{"formula": "ordered Sn0.2Ge0.8C", "sg": "F222", "xc": "MACE-MPA-0 (machine-learned potential)", "volume per atom [A^3/atom]": 13.0}
{"formula": "Co3Mn3AsSbP", "sg": "P-6", "xc": "PBE", "volume per atom [A^3/atom]": 13.2}
{"formula": "Si3GeN4O2", "sg": "P1", "xc": "PBE", "volume per atom [A^3/atom]": 12.7}
{"formula": "ordered AlSb0.5As0.5", "sg": "P-4m2", "xc": "PET-OMAD-S (machine-learned potential)", "volume per atom [A^3/atom]": 25.9}
{"formula": "chromic iodide (CrI3)", "sg": "P3112", "xc": "PBE+D3(BJ)", "volume per atom [A^3/atom]": 32.9}
{"formula": "Y2MgSb2", "sg": "P4/mbm", "xc": "PET-MAD-S 1.6 (machine-learned potential)", "volume per atom [A^3/atom]": 26.9}
{"formula": "InAgK2Cl6", "sg": "Fm-3m", "xc": "PET-OMAD-S (machine-learned potential)", "volume per atom [A^3/atom]": 27.0}
{"formula": "NbIrSi", "sg": "Pnma", "xc": "PBEsol", "volume per atom [A^3/atom]": 14.6, "observed": "volume 14.76 Å³/atom (diffraction)"}
{"formula": "Zn2CdMgS4", "sg": "P3m1", "xc": "PBEsol", "volume per atom [A^3/atom]": 21.3}
{"formula": "Y5Gd", "sg": "Amm2", "xc": "PBEsol", "volume per atom [A^3/atom]": 31.2}
{"formula": "Ti2NBr", "sg": "P-6m2", "xc": "MACE-MPA-0 (machine-learned potential)", "volume per atom [A^3/atom]": 13.9}
{"formula": "Si4SSe7", "sg": "C2", "xc": "PBE", "volume per atom [A^3/atom]": 27.0}
{"formula": "GaAlAsBi", "sg": "R3m", "xc": "PBE", "volume per atom [A^3/atom]": 28.5}
{"formula": "ordered Sn0.5Ge2.5N4", "sg": "Pm", "xc": "PBEsol", "volume per atom [A^3/atom]": 13.0}
{"formula": "Li3LaCSe", "sg": "P3m1", "xc": "PBE", "volume per atom [A^3/atom]": 16.0}
{"formula": "V2W2ScHf", "sg": "Imm2", "xc": "r2SCAN", "volume per atom [A^3/atom]": 17.3}
{"formula": "GeSb2Se4", "sg": "R3m", "xc": "rev-vdW-DF2", "volume per atom [A^3/atom]": 26.0}
{"formula": "CrTi2N3", "sg": "Immm", "xc": "PET-OMat-S (machine-learned potential)", "volume per atom [A^3/atom]": 9.3}
{"formula": "ordered MgSe0.5Te0.5", "sg": "P-6m2", "xc": "PBE", "volume per atom [A^3/atom]": 23.8}
{"formula": "In2AlGaP4", "sg": "Cm", "xc": "SevenNet-l3i5 (machine-learned potential)", "volume per atom [A^3/atom]": 23.5}
{"formula": "GaNi2HfAs", "sg": "I4mm", "xc": "PBE", "volume per atom [A^3/atom]": 14.9}
{"formula": "niobium tetratelluride (NbTe4)", "sg": "P4/mcc", "xc": "PBE", "volume per atom [A^3/atom]": 30.4, "observed": "volume 28.88 Å³/atom (diffraction)"}
{"formula": "CuPt-ordered InGaSb2", "sg": "R3m", "xc": "LDA", "volume per atom [A^3/atom]": 30.7}
{"formula": "CrTi2Si6", "sg": "C222", "xc": "PET-OMat-S (machine-learned potential)", "volume per atom [A^3/atom]": 13.3}